{"compound": "YPtSn", "space_group": "P-62m", "method": "PET-OMat-S (machine-learned potential)", "shear modulus (Hill average) [GPa]": 51.90, "Young's modulus (Hill average) [GPa]": 133.8, "elastic constant C11 [GPa]": 175.8, "elastic constant C12 [GPa]": 66.99, "elastic constant C13 [GPa]": 80.41, "elastic constant C33 [GPa]": 145.2}
{"compound": "PtGeTe(010)", "space_group": "Pca21", "system": "12.6 Å thick film", "method": "PBEsol", "remark": "doubtful", "work function [eV]": 4.87}
{"compound": "Zr4NiGa(101)", "space_group": "P4/mcc", "system": "4.1 Å thick film", "method": "r²SCAN+rVV10", "surface energy [J/m²]": 1.96}
{"compound": "Pt4NiCu4", "system": "(001) film, about 7 Å thick (on the ordered crystal's own axes)", "method": "WC", "work function [eV]": 5.00}
{"compound": "scheelite YNbO4(001)", "system": "10.9 Å thick film", "method": "HSE06", "surface energy [J/m²]": 0.86}
{"compound": "La10Sn4O3", "space_group": "I4/mmm", "system": "Al substituting for Sn (9-fold site), 1 in 8", "method": "r2SCAN", "lattice constant a [Å]": 5.012, "lattice constant c [Å]": 37.08, "mean distance from the doped site to its 9 nearest neighbours [Å]": 3.432, "change in volume per atom [%]": -0.293}
{"compound": "FrScSe2(11-20)", "space_group": "P63/mmc", "system": "6.0 Å thick film", "method": "HSE06", "surface energy [J/m²]": 0.38}
{"compound": "Ir4Pt4CuNi5", "space_group": "P-1", "method": "HSE06", "density of states within about 0.4 eV of the Fermi level [states/eV per atom]": 0.486, "spin polarisation near the Fermi level [%]": -7.43, "largest spin moment on one atom [μB]": 1.342}
{"compound": "Nb5Al", "space_group": "C2/m", "system": "Ga substituting for Al, 1 of 4 replaced", "method": "LDA", "density of states within about 0.4 eV of the Fermi level [states/eV per atom]": 0.938}
{"compound": "LiInS2", "space_group": "Pna21", "method": "r²SCAN+D3(BJ)-ATM", "volume [Å³ per atom]": 22.5, "lab value": "volume = 22.43 Å³/atom (diffraction)"}
{"compound": "Pd4Te5S3", "space_group": "P3m1", "system": "neutral Pd vacancy (site 4 of 4), 36-site supercell", "method": "SCAN+rVV10", "density of states within about 0.4 eV of the Fermi level [states/eV per atom]": 0.461}
{"compound": "Cd4Hg4S5Te3", "space_group": "Pm", "system": "Zn substituting for Cd (site 1 of 4), 1 in 8", "method": "HSE06", "calculated gap between filled and empty levels [eV]": 0.021}
{"compound": "La6Sn2Te3S", "space_group": "P-1", "system": "neutral La vacancy (next to 3 Sn and 3 Te), 36-atom cell, from the pure elements", "method": "r2SCAN", "formation energy [eV]": 3.87}
{"compound": "ZrTi2SnSe8", "space_group": "P2/m", "system": "ultrathin sheet, 1 layer thick", "method": "r²SCAN+D3(BJ)", "mean distance to the nearest neighbour [Å]": 2.593, "height between the outermost atoms [Å]": 3.135, "lattice constant a [Å]": 6.409, "lattice constant b [Å]": 7.413}
{"compound": "Y3Ni8Ag", "space_group": "R3m", "system": "Sc substituting for Y (next to 12 Ni and 4 Y), 1 of 9 replaced", "method": "PBEsol", "density of states within about 0.4 eV of the Fermi level [states/eV per atom]": 0.851}
{"compound": "ZnCd3Hg4Te8", "space_group": "Cm", "method": "PBEsol", "calculated band gap [eV]": 0.00}
{"compound": "Fe6PtPdNi2(110)", "space_group": "P4mm", "system": "3.7 Å thick film", "method": "HSE06", "density of states within about 0.2 eV of the Fermi level [states/eV per atom]": 0.247, "spin polarisation near the Fermi level [%]": -12.73, "largest spin moment on one atom [μB]": 3.516}
{"compound": "BaHAt(100)", "space_group": "P4/nmm", "system": "11.8 Å thick film", "method": "HSEsol", "calculated band gap [eV]": 3.60}
{"compound": "ZnTe", "space_group": "P6422", "system": "Pd substituting for Zn, 1 in 12", "method": "r2SCAN", "lattice constant a [Å]": 4.281, "lattice constant c [Å]": 9.681, "mean distance from the doped site to its 4 nearest neighbours [Å]": 2.682, "change in volume per atom [%]": -0.772}
{"compound": "Li2NiO3(010)", "space_group": "C2/m", "system": "4.2 Å thick film", "method": "r2SCAN", "remark": "doubtful", "electron affinity [eV]": 5.47}
{"compound": "HfRhAl", "space_group": "Pnma", "system": "(010) surface, 8.5 Å film", "method": "HSE06", "remark": "doubtful: it includes the strain energy of another functional's geometry", "surface energy [J/m²]": 2.02}
{"compound": "AgAlTeSe", "space_group": "I212121", "method": "PBEsol", "volume [Å³ per atom]": 26.9}
{"compound": "Cu2GeSTe2", "space_group": "Imm2", "method": "HSE06", "calculated band gap [eV]": 0.00}
{"compound": "La3Y2Sn3", "space_group": "P63/mcm", "system": "neutral Sn vacancy, 32-site supercell", "method": "r2SCAN", "density of states within about 0.4 eV of the Fermi level [states/eV per atom]": 0.969}